NaSi2O4(OH)·H2O (space group No. 43) by r2SCAN meta-GGA → refractive index for light polarized along the a axis 1.499, refractive index nb (E ∥ b) 1.524, refractive index nc (E ∥ c) 1.513 [experiment: refractive index 1.523 (grumantite, at 589 nm, greatest principal value), refractive index 1.494 (at 589 nm, least principal value)]
FHHgO (space group No. 19) by r2SCAN meta-GGA → refractive index for light polarized along the a axis 1.807, refractive index nb (E ∥ b) 1.781, refractive index nc (E ∥ c) 1.960